Relaxed structures from a DFT study of vanadium (V, which isn't a vacancy) on Zn's site in ZnTe (F-43m)

They can include metastable forms and reference structures, such as a clean host or a free molecule. Learned potentials proposed many of the starting structures, and made any amorphous part.

A periodic cell (Te64VZn63, net moment 3 μB), relaxed in r2SCAN+rVV10:
128
Lattice="-12.1628 0 12.1628 0 12.1628 12.1628 -12.1628 12.1628 0" pbc="T T T"
Zn -6.085 6.084 0
Zn -3.037 6.068 3.034
Zn -6.078 9.117 3.04
Zn -9.053 12.129 3.112
Zn -12.157 15.211 3.066
Te -4.562 4.555 4.562
Te -7.602 7.599 4.561
Te -10.642 10.632 4.566
Te -13.683 13.673 4.557
Zn -6.081 0.003 6.081
Zn -3.038 3.039 6.079
Zn -12.163 6.085 6.077
Zn -6.082 6.081 6.082
Zn -0.002 6.089 6.089
Zn -15.203 9.123 6.08
Zn -9.123 9.116 6.085
Zn -3.042 9.113 6.074
Zn -6.079 12.147 6.084
Zn -12.158 12.165 6.082
Te -7.601 4.555 7.601
Te -10.643 7.593 7.605
Te -4.56 7.599 7.602
Te -13.682 10.641 7.599
Te -7.602 10.635 7.601
Te -16.724 13.682 7.603
Te -10.639 13.682 7.601
Te -13.684 16.722 7.602
Zn -6.084 3.039 9.125
Zn -9.129 6.068 9.127
Zn -3.038 6.085 9.125
Zn -18.246 9.123 9.123
Zn -12.164 9.121 9.122
Zn -6.089 9.114 9.121
Zn -3.106 12.129 9.056
Zn -15.203 12.162 9.123
Zn -9.12 12.164 9.12
Zn -12.16 15.205 9.122
Zn -9.123 18.248 9.123
Te -10.648 4.534 10.648
Te -13.682 7.595 10.643
Te -7.607 7.591 10.642
Te -16.726 10.641 10.644
Te -10.641 10.64 10.642
Te -4.57 10.629 10.638
Te -19.769 13.673 10.643
Te -13.683 13.682 10.643
Te -7.6 13.682 10.64
Te -16.724 16.722 10.642
Te -10.643 16.724 10.643
Te -13.683 19.769 10.643
V -12.147 0.149 12.177
Zn -12.163 6.074 12.163
Zn -6.074 6.088 12.161
Zn -15.204 9.121 12.162
Zn -9.122 9.121 12.164
Zn -3.04 9.127 12.163
Zn -18.244 12.165 12.168
Zn -12.163 12.164 12.163
Zn -6.081 12.163 12.158
Zn -21.262 15.209 12.171
Zn -15.204 15.205 12.165
Zn -9.122 15.205 12.16
Zn -3.056 15.198 12.152
Zn -12.163 18.253 12.163
Te -13.679 4.535 13.677
Te -16.721 7.594 13.683
Te -10.643 7.595 13.683
Te -19.761 10.633 13.684
Te -13.684 10.64 13.685
Te -7.599 10.64 13.682
Te -16.725 13.682 13.687
Te -10.642 13.682 13.684
Te -4.559 13.674 13.684
Te -19.752 16.733 13.682
Te -13.683 16.724 13.683
Te -7.603 16.722 13.684
Te -16.721 19.765 13.68
Te -10.644 19.771 13.682
Te -13.667 22.806 13.659
Te -22.691 13.702 13.8
Zn -12.162 9.121 15.204
Zn -6.08 9.123 15.202
Zn -15.206 12.164 15.206
Zn -9.123 12.162 15.203
Zn -18.243 15.205 15.206
Zn -12.166 15.205 15.204
Zn -6.08 15.202 15.2
Zn -21.283 18.245 15.205
Zn -15.203 18.248 15.202
Zn -9.126 18.249 15.2
Zn -12.169 21.292 15.199
Zn -15.195 24.313 15.193
Te -13.683 7.591 16.719
Te -16.725 10.636 16.724
Te -10.644 10.64 16.726
Te -13.686 13.682 16.726
Te -7.602 13.682 16.724
Te -22.806 16.733 16.738
Te -16.721 16.723 16.722
Te -10.642 16.722 16.723
Te -19.764 19.764 16.724
Te -13.68 19.763 16.723
Te -16.723 22.808 16.723
Te -19.731 13.684 16.757
Zn -9.123 9.124 18.246
Zn -12.168 12.163 18.244
Zn -21.282 15.205 18.246
Zn -15.206 15.205 18.243
Zn -9.126 15.202 18.246
Zn -18.244 18.247 18.245
Te -16.751 13.684 19.738
Te -13.688 10.629 19.755
Te -10.642 13.673 19.767
Te -19.766 16.723 19.767
Te -13.681 16.726 19.758
Te -22.808 19.765 19.767
Te -16.723 19.764 19.765
Te -19.765 22.808 19.765
Zn -12.163 9.127 21.285
Zn -18.245 15.205 21.282
Zn -12.173 15.199 21.268
Zn -15.205 18.243 21.283
Zn -21.295 24.313 21.293
Te -13.782 13.679 22.705
Te -16.73 16.726 22.807
Te -19.765 19.763 22.808
Te -22.829 22.805 22.821
Zn -21.29 21.291 24.32

A periodic cell (Te27VZn26, net moment 3 μB), relaxed in r2SCAN+rVV10 with forces of up to 0.10 eV/Å left:
54
Lattice="9.1221 0 -9.1221 0 9.1221 -9.1221 9.1221 9.1221 0" pbc="T T T"
V 9.203 9.174 -18.194
Te 16.699 16.697 -16.751
Te 13.691 13.683 -16.723
Te 10.747 10.711 -16.61
Zn 15.205 12.165 -15.203
Zn 18.225 15.216 -15.203
Te 10.628 7.597 -13.685
Te 7.599 10.633 -13.689
Te 13.694 10.638 -13.672
Te 10.65 13.681 -13.681
Te 16.722 13.672 -13.682
Te 13.688 16.712 -13.687
Zn 6.088 6.084 -12.157
Zn 12.152 6.087 -12.164
Zn 9.121 9.133 -12.159
Zn 12.164 12.165 -12.16
Zn 18.235 12.156 -12.157
Te 16.695 10.603 -10.675
Te 7.593 13.67 -10.651
Te 10.626 16.679 -10.686
Te 10.633 4.548 -10.642
Te 7.602 7.598 -10.642
Te 13.666 7.591 -10.646
Te 4.548 10.628 -10.641
Te 10.639 10.64 -10.64
Te 13.69 13.669 -10.643
Zn 9.124 6.089 -9.121
Zn 6.085 9.133 -9.123
Zn 12.163 9.132 -9.119
Zn 9.125 12.175 -9.12
Zn 15.214 12.152 -9.128
Zn 12.163 15.207 -9.138
Te 7.603 4.55 -7.611
Te 4.557 7.596 -7.62
Te 10.64 7.598 -7.603
Te 7.605 10.64 -7.605
Te 13.684 10.64 -7.602
Te 10.643 13.686 -7.597
Zn 3.041 3.057 -6.08
Zn 9.108 3.074 -6.052
Zn 6.077 6.087 -6.093
Zn 12.161 6.087 -6.087
Zn 9.125 9.131 -6.081
Zn 15.205 9.124 -6.088
Zn 3.083 9.098 -6.038
Te 4.561 4.563 -4.56
Te 7.599 7.588 -4.579
Te 10.643 10.641 -4.562
Zn 9.108 6.062 -3.071
Zn 6.063 9.106 -3.061
Zn 6.076 3.045 -3.038
Zn 12.163 9.12 -3.049
Zn 3.063 3.07 -0.008
Zn 6.062 6.074 -0.011

A periodic cell (Te27VZn26, charge +1, net moment 2 μB), relaxed in HSE06 with forces of up to 0.14 eV/Å left:
54
Lattice="9.1221 0 -9.1221 0 9.1221 -9.1221 9.1221 9.1221 0" pbc="T T T"
Te 10.614 10.621 -16.754
Te 13.673 13.668 -16.72
Te 16.702 16.707 -16.702
Te 10.644 7.61 -13.675
Te 7.609 10.643 -13.669
Te 13.681 10.646 -13.685
Te 10.646 13.668 -13.693
Te 16.721 13.669 -13.675
Te 13.683 16.721 -13.683
Zn 6.094 6.094 -12.15
Zn 12.157 12.158 -12.155
Zn 9.124 9.127 -12.149
Te 10.666 16.706 -10.66
Te 10.643 4.576 -10.641
Te 7.605 7.603 -10.639
Te 13.675 7.608 -10.643
Te 4.576 10.643 -10.635
Te 10.641 10.638 -10.64
Te 16.742 10.632 -10.62
Te 7.609 13.679 -10.635
Te 13.691 13.67 -10.644
Zn 6.072 3.064 -9.081
Zn 3.077 6.062 -9.084
Zn 9.123 6.099 -9.12
Zn 6.096 9.127 -9.119
Zn 12.152 9.126 -9.121
Zn 9.123 12.155 -9.12
V 9.113 18.174 -9.13
Te 7.603 4.576 -7.6
Te 4.57 7.61 -7.598
Te 10.639 7.603 -7.604
Te 7.604 10.638 -7.601
Te 13.668 10.642 -7.607
Te 10.635 13.678 -7.607
Zn 6.054 0.058 -6.051
Zn 3.042 3.056 -6.078
Zn 9.09 3.059 -6.074
Zn 6.077 6.09 -6.072
Zn 12.153 6.093 -6.09
Zn 3.051 9.115 -6.071
Zn 9.123 9.126 -6.091
Zn 6.089 12.158 -6.087
Zn 0.035 6.062 -6.045
Te 4.561 4.56 -4.56
Te 7.602 7.609 -4.566
Te 10.636 10.642 -4.573
Zn 3.072 0.057 -3.066
Zn 9.093 6.06 -3.073
Zn 6.068 9.113 -3.053
Zn 0.038 3.064 -3.048
Zn 6.083 3.057 -3.04
Zn 3.048 6.09 -3.045
Zn 3.049 3.06 -0.034
Zn 6.048 6.06 -0.03

A periodic cell (Te27VZn26, net moment 3 μB), relaxed in HSE06:
54
Lattice="9.1221 0 -9.1221 0 9.1221 -9.1221 9.1221 9.1221 0" pbc="T T T"
Te 13.694 13.695 -16.726
Te 16.73 16.729 -16.74
Te 10.754 10.675 -16.608
Zn 9.116 6.097 -15.213
Zn 9.126 12.176 -15.177
Zn 15.21 18.238 -15.211
Te 10.637 7.583 -13.672
Te 7.598 10.632 -13.686
Te 13.686 10.653 -13.68
Te 10.64 13.695 -13.672
Te 16.728 13.691 -13.69
Te 13.684 16.732 -13.682
Zn 6.082 6.088 -12.162
Zn 12.151 6.062 -12.153
Zn 9.123 9.127 -12.16
Zn 6.083 12.163 -12.159
Zn 12.158 12.173 -12.155
Zn 12.155 18.238 -12.156
Te 16.636 10.639 -10.731
Te 10.632 4.53 -10.636
Te 7.603 7.596 -10.64
Te 13.668 7.582 -10.643
Te 4.556 10.633 -10.645
Te 10.64 10.639 -10.639
Te 7.599 13.684 -10.644
Te 13.676 13.691 -10.637
Te 10.627 16.728 -10.635
V 9.14 0.13 -9.105
Zn 3.03 6.096 -9.127
Zn 9.123 6.078 -9.121
Zn 15.21 6.095 -9.121
Zn 6.083 9.128 -9.12
Zn 12.164 9.126 -9.121
Zn 3.065 12.175 -9.114
Zn 9.122 12.176 -9.121
Zn 15.19 12.161 -9.135
Te 7.607 4.531 -7.612
Te 4.571 7.584 -7.606
Te 10.639 7.596 -7.604
Te 7.604 10.639 -7.604
Te 13.685 10.635 -7.6
Te 10.641 13.686 -7.601
Zn 6.089 6.062 -6.092
Zn 12.165 6.091 -6.079
Zn 9.123 9.126 -6.08
Zn 6.088 12.173 -6.085
Zn 12.16 12.165 -6.084
Zn 3.095 9.079 -6.025
Te 4.559 4.549 -4.561
Te 7.6 7.583 -4.575
Te 10.643 10.635 -4.559
Zn 6.034 9.082 -3.087
Zn 9.109 12.162 -3.054
Zn 9.122 6.095 -3.034

A periodic cell (Te27VZn26, charge -1, net moment 4 μB), relaxed in HSE06:
54
Lattice="9.1221 0 -9.1221 0 9.1221 -9.1221 9.1221 9.1221 0" pbc="T T T"
Zn 12.16 12.172 -18.211
Zn 15.223 15.211 -18.216
Te 10.703 10.684 -16.66
Te 13.687 13.689 -16.721
Te 16.743 16.692 -16.737
Zn 12.165 9.134 -15.198
Zn 9.152 12.173 -15.203
Zn 15.196 12.17 -15.194
Zn 12.172 15.21 -15.194
Zn 18.223 15.208 -15.218
Zn 15.239 18.2 -15.234
Te 10.641 7.587 -13.693
Te 7.6 10.634 -13.703
Te 13.682 10.635 -13.684
Te 10.646 13.689 -13.678
Te 16.72 13.69 -13.688
Te 13.683 16.742 -13.682
Zn 12.158 6.088 -12.153
Zn 9.125 9.127 -12.178
Zn 15.202 9.134 -12.166
Zn 6.081 12.146 -12.161
Zn 12.172 12.169 -12.17
Zn 18.216 12.175 -12.162
Zn 15.196 15.212 -12.168
Zn 9.148 15.21 -12.144
Zn 12.129 18.201 -12.128
Te 16.663 10.686 -10.71
Te 10.641 4.547 -10.641
Te 7.6 7.604 -10.642
Te 13.696 7.588 -10.64
Te 4.538 10.635 -10.643
Te 10.645 10.634 -10.643
Te 7.595 13.674 -10.648
Te 13.677 13.691 -10.643
Te 10.623 16.697 -10.625
Zn 15.207 12.172 -9.154
V 9.116 0.105 -9.12
Zn 9.123 6.081 -9.121
Zn 6.063 9.127 -9.118
Zn 12.182 9.126 -9.122
Zn 9.123 12.173 -9.12
Zn 12.144 15.211 -9.145
Te 7.601 4.547 -7.604
Te 4.548 7.586 -7.602
Te 10.643 7.603 -7.601
Te 7.599 10.634 -7.6
Te 13.707 10.634 -7.601
Te 10.651 13.672 -7.593
Zn 6.088 6.088 -6.086
Zn 9.121 9.127 -6.063
Zn 12.167 12.144 -6.079
Te 4.56 4.551 -4.56
Te 7.604 7.587 -4.549
Te 10.643 10.634 -4.539

A periodic cell (Te27VZn26, charge +3), relaxed in HSE06:
54
Lattice="9.1221 0 -9.1221 0 9.1221 -9.1221 9.1221 9.1221 0" pbc="T T T"
Te 10.524 10.538 -16.851
Te 16.75 16.774 -16.75
Te 13.687 13.684 -16.695
Te 10.637 7.609 -13.661
Te 7.617 10.623 -13.653
Te 13.686 10.684 -13.68
Te 10.672 13.685 -13.677
Te 16.698 13.684 -13.685
Te 13.683 16.699 -13.683
Zn 6.102 6.107 -12.141
Zn 9.13 9.119 -12.121
Zn 12.14 12.15 -12.134
Te 13.681 13.683 -10.666
Te 10.629 4.585 -10.63
Te 7.604 7.602 -10.64
Te 13.662 7.607 -10.638
Te 4.591 10.623 -10.626
Te 10.639 10.636 -10.639
Te 7.614 13.657 -10.63
Te 10.623 16.775 -10.608
Te 16.825 10.562 -10.532
Zn 9.123 6.127 -9.121
Zn 6.123 9.118 -9.113
Zn 12.123 9.115 -9.131
Zn 9.121 12.128 -9.122
V 9.113 18.172 -9.13
Zn 5.998 3.127 -9.013
Zn 3.104 6.026 -9.027
Te 7.614 4.585 -7.613
Te 4.584 7.609 -7.606
Te 10.639 7.601 -7.604
Te 7.605 10.636 -7.604
Te 13.65 10.622 -7.619
Te 10.626 13.655 -7.615
Zn 3.044 3.057 -6.075
Zn 6.066 6.077 -6.061
Zn 12.144 6.109 -6.101
Zn 9.113 9.115 -6.12
Zn 6.109 12.15 -6.104
Zn 6.007 0.11 -6.006
Zn 9.015 3.136 -5.988
Zn 0.089 6.028 -6.018
Zn 3.118 9.045 -6.004
Te 4.559 4.546 -4.563
Te 7.606 7.607 -4.58
Te 10.623 10.621 -4.592
Zn 3.116 0.11 -3.115
Zn 0.105 3.127 -3.123
Zn 9.04 6.032 -3.095
Zn 3.059 6.077 -3.057
Zn 6.017 9.049 -3.105
Zn 6.077 3.061 -3.046
Zn 3.131 3.135 -0.108
Zn 6.024 6.029 -0.086

A periodic cell (Te27VZn26, charge -3), relaxed in HSE06:
54
Lattice="9.1221 0 -9.1221 0 9.1221 -9.1221 9.1221 9.1221 0" pbc="T T T"
Zn 12.167 12.149 -18.213
Zn 15.269 15.242 -18.153
V 9.227 9.343 -18.121
Te 16.879 16.841 -16.904
Te 13.675 13.698 -16.718
Te 10.75 10.695 -16.578
Zn 18.122 15.237 -15.298
Zn 15.284 18.102 -15.297
Zn 9.134 12.172 -15.164
Zn 15.173 12.18 -15.185
Zn 12.189 15.208 -15.17
Te 10.605 7.545 -13.692
Te 7.576 10.615 -13.703
Te 13.664 10.633 -13.682
Te 10.646 13.711 -13.666
Te 16.722 13.682 -13.674
Te 13.687 16.775 -13.675
Zn 9.12 9.124 -12.183
Zn 15.202 9.145 -12.15
Zn 12.176 12.187 -12.174
Zn 15.175 15.197 -12.184
Zn 12.139 6.075 -12.142
Zn 6.068 12.114 -12.146
Zn 18.143 12.093 -12.137
Zn 9.184 15.241 -12.08
Zn 12.049 18.081 -12.081
Te 4.511 10.601 -10.653
Te 7.569 13.673 -10.653
Te 10.621 4.515 -10.647
Te 7.594 7.587 -10.635
Te 13.693 7.572 -10.631
Te 16.755 10.522 -10.599
Te 10.642 10.635 -10.644
Te 13.687 13.691 -10.626
Te 10.434 16.845 -10.477
Zn 15.221 12.1 -9.21
Zn 12.045 15.241 -9.245
Zn 9.12 6.053 -9.111
Zn 6.043 9.12 -9.111
Zn 12.191 9.125 -9.117
Zn 9.11 12.194 -9.121
Te 7.581 4.523 -7.605
Te 4.53 7.542 -7.631
Te 10.638 7.593 -7.592
Te 7.588 10.63 -7.594
Te 13.709 10.628 -7.585
Te 10.64 13.684 -7.593
Zn 6.078 6.077 -6.092
Zn 3.049 9.043 -6.058
Zn 12.137 12.132 -6.092
Zn 9.11 9.122 -6.039
Te 4.546 4.533 -4.559
Te 7.593 7.569 -4.538
Te 10.644 10.622 -4.526

A periodic cell (Te27VZn26, charge -3, net moment 4 μB), relaxed in HSE06 with forces of up to 0.18 eV/Å left:
54
Lattice="9.1221 0 -9.1221 0 9.1221 -9.1221 9.1221 9.1221 0" pbc="T T T"
Zn 12.15 12.148 -18.19
Zn 15.234 15.231 -18.195
Te 13.684 13.699 -16.716
Te 16.745 16.743 -16.739
Te 10.692 10.681 -16.647
Zn 12.154 9.14 -15.192
Zn 9.16 12.157 -15.187
Zn 15.17 12.162 -15.195
Zn 12.158 15.199 -15.196
Zn 18.186 15.218 -15.234
Zn 15.231 18.193 -15.228
Te 10.641 7.574 -13.695
Te 7.594 10.631 -13.686
Te 13.687 10.643 -13.664
Te 10.64 13.705 -13.661
Te 16.716 13.677 -13.676
Te 13.68 16.728 -13.675
Zn 9.12 9.106 -12.181
Zn 12.161 12.164 -12.179
Zn 15.193 15.194 -12.162
Zn 12.144 6.067 -12.147
Zn 15.211 9.147 -12.138
Zn 6.071 12.137 -12.149
Zn 18.191 12.132 -12.139
Zn 9.148 15.231 -12.116
Zn 12.12 18.187 -12.128
Te 16.702 10.638 -10.65
Te 10.64 4.526 -10.631
Te 7.6 7.596 -10.63
Te 13.701 7.576 -10.64
Te 4.533 10.626 -10.634
Te 10.645 10.634 -10.644
Te 7.587 13.689 -10.638
Te 13.679 13.68 -10.633
Te 10.608 16.741 -10.611
Zn 15.217 12.136 -9.16
Zn 12.116 15.218 -9.169
V 9.156 0.101 -9.076
Zn 9.114 6.053 -9.115
Zn 6.044 9.104 -9.112
Zn 12.169 9.103 -9.136
Zn 9.095 12.148 -9.134
Te 7.599 4.529 -7.585
Te 4.528 7.576 -7.587
Te 10.639 7.597 -7.593
Te 7.582 10.631 -7.588
Te 13.69 10.623 -7.595
Te 10.625 13.678 -7.605
Zn 6.076 6.069 -6.085
Zn 9.092 9.101 -6.065
Zn 12.14 12.139 -6.09
Te 4.55 4.533 -4.555
Te 7.586 7.577 -4.53
Te 10.633 10.621 -4.545

A periodic cell (Te27VZn26, charge -2, net moment 5 μB), relaxed in HSE06:
54
Lattice="9.1221 0 -9.1221 0 9.1221 -9.1221 9.1221 9.1221 0" pbc="T T T"
Zn 12.134 12.132 -18.191
Zn 15.231 15.234 -18.182
Te 10.643 10.631 -16.717
Te 13.67 13.676 -16.731
Te 16.729 16.737 -16.726
Zn 12.142 9.168 -15.222
Zn 9.172 12.132 -15.223
Zn 15.187 12.186 -15.185
Zn 12.173 15.194 -15.194
Zn 18.191 15.236 -15.229
Zn 15.226 18.199 -15.221
Te 10.64 7.593 -13.697
Te 7.591 10.643 -13.692
Te 13.681 10.638 -13.684
Te 10.639 13.677 -13.694
Te 16.73 13.684 -13.675
Te 13.686 16.724 -13.684
Zn 9.124 9.129 -12.178
Zn 12.181 12.186 -12.177
Zn 15.198 15.197 -12.168
Zn 12.151 6.096 -12.145
Zn 15.224 9.168 -12.14
Zn 18.193 12.135 -12.142
Zn 6.093 12.169 -12.143
Zn 9.176 15.23 -12.136
Zn 12.144 18.198 -12.146
Te 10.643 4.532 -10.646
Te 7.603 7.595 -10.638
Te 13.701 7.594 -10.636
Te 4.544 10.641 -10.65
Te 10.646 10.646 -10.643
Te 16.72 10.634 -10.649
Te 7.601 13.711 -10.638
Te 13.694 13.681 -10.634
Te 10.642 16.731 -10.646
Zn 15.23 12.135 -9.173
Zn 12.137 15.234 -9.178
Zn 9.123 6.054 -9.119
Zn 6.061 9.13 -9.12
Zn 12.185 9.129 -9.12
Zn 9.123 12.196 -9.119
Te 7.597 4.532 -7.598
Te 4.544 7.593 -7.604
Te 10.641 7.593 -7.604
Te 7.597 10.646 -7.599
Te 13.699 10.644 -7.593
Te 10.643 13.71 -7.602
Zn 6.096 6.096 -6.091
Zn 9.122 9.128 -6.062
Zn 12.151 12.168 -6.093
Te 4.56 4.559 -4.56
Te 7.605 7.595 -4.542
Te 10.649 10.642 -4.548
V 9.125 9.12 -0.008

A periodic cell (Te27VZn26, charge +3, net moment 2 μB), relaxed in HSE06:
54
Lattice="9.1221 0 -9.1221 0 9.1221 -9.1221 9.1221 9.1221 0" pbc="T T T"
Te 10.628 10.636 -16.738
Te 13.677 13.656 -16.725
Te 16.694 16.696 -16.694
Zn 12.169 9.131 -15.196
Zn 15.21 12.18 -15.208
Te 10.638 7.598 -13.679
Te 7.596 10.636 -13.676
Te 13.681 10.631 -13.685
Te 10.643 13.657 -13.687
Te 16.725 13.659 -13.679
Te 13.684 16.704 -13.682
Zn 6.085 6.092 -12.16
Zn 12.165 6.105 -12.163
Zn 9.114 9.149 -12.159
Zn 15.193 9.131 -12.172
Zn 12.159 12.179 -12.154
Te 10.677 16.696 -10.666
Te 10.643 4.566 -10.643
Te 7.598 7.585 -10.644
Te 13.68 7.596 -10.639
Te 4.568 10.637 -10.647
Te 10.638 10.622 -10.637
Te 16.728 10.646 -10.636
Te 7.603 13.668 -10.642
Te 13.688 13.658 -10.638
Zn 6.07 3.066 -9.084
Zn 3.073 6.067 -9.091
Zn 9.123 6.111 -9.121
Zn 6.084 9.149 -9.13
Zn 12.161 9.149 -9.112
Zn 9.123 12.185 -9.12
V 9.113 18.18 -9.131
Te 7.602 4.566 -7.598
Te 4.565 7.598 -7.602
Te 10.646 7.584 -7.598
Te 7.606 10.622 -7.605
Te 13.676 10.634 -7.594
Te 10.641 13.668 -7.6
Zn 3.043 3.06 -6.077
Zn 9.092 3.066 -6.068
Zn 0.026 6.069 -6.052
Zn 6.081 6.105 -6.077
Zn 12.162 6.095 -6.081
Zn 9.131 9.148 -6.082
Zn 6.052 0.034 -6.05
Te 4.56 4.561 -4.561
Te 7.606 7.595 -4.562
Te 10.648 10.633 -4.566
Zn 3.073 0.034 -3.068
Zn 0.036 3.067 -3.054
Zn 9.103 6.072 -3.064
Zn 6.079 3.064 -3.043
Zn 3.05 3.065 -0.031
Zn 6.053 6.07 -0.022

A periodic cell (Te27VZn26, charge -3, net moment 4 μB), relaxed in HSE06:
54
Lattice="9.1221 0 -9.1221 0 9.1221 -9.1221 9.1221 9.1221 0" pbc="T T T"
Zn 12.147 12.139 -18.19
Zn 15.232 15.241 -18.195
Te 10.68 10.656 -16.674
Te 13.682 13.7 -16.728
Te 16.728 16.745 -16.726
Zn 12.165 9.159 -15.197
Zn 9.176 12.144 -15.199
Zn 15.181 12.18 -15.204
Zn 18.195 15.24 -15.236
Zn 15.227 18.207 -15.218
Te 10.656 7.586 -13.691
Te 7.603 10.641 -13.68
Te 13.69 10.659 -13.675
Te 10.644 13.703 -13.676
Te 16.725 13.693 -13.689
Te 13.686 16.724 -13.683
Zn 9.132 9.114 -12.176
Zn 15.206 9.154 -12.16
Zn 18.187 12.137 -12.157
Zn 12.167 12.18 -12.178
Zn 15.199 15.198 -12.167
Zn 12.151 6.069 -12.148
Zn 6.091 12.161 -12.143
Zn 9.164 15.24 -12.133
Zn 12.142 18.205 -12.149
Te 13.704 7.586 -10.65
Te 16.698 10.645 -10.672
Te 10.646 4.519 -10.644
Te 7.61 7.597 -10.63
Te 4.55 10.639 -10.64
Te 10.653 10.65 -10.642
Te 7.6 13.712 -10.64
Te 13.684 13.691 -10.635
Te 10.641 16.741 -10.643
Zn 15.223 12.138 -9.175
Zn 12.131 15.238 -9.173
V 9.137 0.053 -9.114
Zn 9.122 6.042 -9.122
Zn 6.06 9.116 -9.112
Zn 12.177 9.111 -9.141
Zn 9.109 12.175 -9.134
Te 7.605 4.521 -7.591
Te 4.548 7.587 -7.586
Te 10.641 7.6 -7.606
Te 13.694 10.638 -7.602
Te 7.598 10.651 -7.595
Te 10.638 13.701 -7.606
Zn 6.093 6.07 -6.092
Zn 12.162 6.08 -6.084
Zn 9.101 9.11 -6.074
Zn 12.15 12.161 -6.1
Te 4.564 4.546 -4.556
Te 10.642 10.639 -4.559
Te 7.594 7.586 -4.543

A periodic cell (Te27VZn26, charge +1, net moment 2 μB), relaxed in DD-RSH-CAM:
54
Lattice="9.1221 0 -9.1221 0 9.1221 -9.1221 9.1221 9.1221 0" pbc="T T T"
Te 10.622 10.63 -16.747
Te 13.675 13.672 -16.715
Te 16.691 16.699 -16.692
Te 10.643 7.609 -13.675
Te 7.609 10.643 -13.669
Te 13.681 10.652 -13.684
Te 10.651 13.672 -13.69
Te 16.715 13.673 -13.676
Te 13.683 16.715 -13.682
Zn 6.092 6.093 -12.151
Zn 12.156 12.159 -12.154
Zn 9.124 9.126 -12.148
Te 10.677 16.699 -10.671
Te 10.642 4.576 -10.64
Te 7.603 7.602 -10.64
Te 13.676 7.608 -10.642
Te 4.577 10.644 -10.635
Te 10.641 10.64 -10.64
Te 16.735 10.641 -10.628
Te 7.608 13.678 -10.636
Te 13.689 13.673 -10.65
Zn 6.066 3.068 -9.082
Zn 3.08 6.057 -9.083
Zn 9.123 6.099 -9.12
Zn 6.096 9.126 -9.119
Zn 12.151 9.126 -9.122
Zn 9.123 12.155 -9.12
V 9.113 18.17 -9.13
Te 7.603 4.576 -7.6
Te 4.57 7.609 -7.598
Te 10.641 7.602 -7.602
Te 7.604 10.64 -7.602
Te 13.668 10.643 -7.606
Te 10.637 13.677 -7.606
Zn 3.042 3.055 -6.077
Zn 9.091 3.063 -6.068
Zn 6.077 6.088 -6.072
Zn 12.154 6.093 -6.089
Zn 3.054 9.113 -6.067
Zn 9.122 9.126 -6.092
Zn 6.089 12.159 -6.087
Zn 6.048 0.058 -6.045
Zn 0.036 6.057 -6.042
Te 4.561 4.56 -4.56
Te 7.602 7.608 -4.566
Te 10.636 10.642 -4.573
Zn 3.077 0.058 -3.072
Zn 0.037 3.068 -3.054
Zn 9.092 6.055 -3.076
Zn 6.064 9.112 -3.057
Zn 6.082 3.056 -3.041
Zn 3.048 6.089 -3.046
Zn 3.054 3.064 -0.033
Zn 6.044 6.055 -0.032

A periodic cell (Te27VZn26, net moment 3 μB), relaxed in DD-RSH-CAM:
54
Lattice="9.1221 0 -9.1221 0 9.1221 -9.1221 9.1221 9.1221 0" pbc="T T T"
Te 13.694 13.697 -16.724
Te 16.72 16.718 -16.731
Te 10.77 10.694 -16.593
Zn 9.123 12.18 -15.172
Zn 18.238 15.214 -15.212
Zn 15.207 18.236 -15.209
Te 10.635 7.581 -13.67
Te 7.596 10.632 -13.686
Te 13.686 10.658 -13.68
Te 10.642 13.697 -13.671
Te 16.727 13.693 -13.69
Te 13.684 16.73 -13.682
Zn 6.082 6.089 -12.162
Zn 9.122 9.127 -12.16
Zn 6.082 12.162 -12.16
Zn 12.157 12.173 -12.153
Zn 12.157 18.236 -12.159
Te 16.623 10.655 -10.744
Te 10.629 4.53 -10.635
Te 7.603 7.597 -10.64
Te 13.665 7.581 -10.642
Te 4.556 10.632 -10.646
Te 10.639 10.64 -10.638
Te 7.599 13.683 -10.645
Te 13.676 13.693 -10.639
Te 10.637 16.717 -10.645
V 9.143 0.138 -9.102
Zn 9.123 6.079 -9.121
Zn 15.208 6.09 -9.123
Zn 6.083 9.127 -9.121
Zn 12.163 9.126 -9.12
Zn 3.069 12.178 -9.117
Zn 9.122 12.175 -9.12
Zn 15.186 12.164 -9.134
Zn 12.154 15.214 -9.126
Te 7.608 4.531 -7.614
Te 4.573 7.582 -7.608
Te 10.639 7.597 -7.604
Te 7.605 10.639 -7.604
Te 13.685 10.636 -7.599
Te 10.642 13.685 -7.601
Zn 6.09 6.06 -6.094
Zn 12.164 6.091 -6.079
Zn 9.123 9.127 -6.08
Zn 6.09 12.173 -6.087
Zn 12.16 12.164 -6.083
Zn 3.099 9.073 -6.022
Te 4.56 4.55 -4.561
Te 7.602 7.582 -4.579
Te 10.645 10.635 -4.559
Zn 6.031 9.077 -3.091
Zn 9.11 12.165 -3.058
Zn 3.027 6.059 -3.03
Zn 9.12 6.091 -3.036
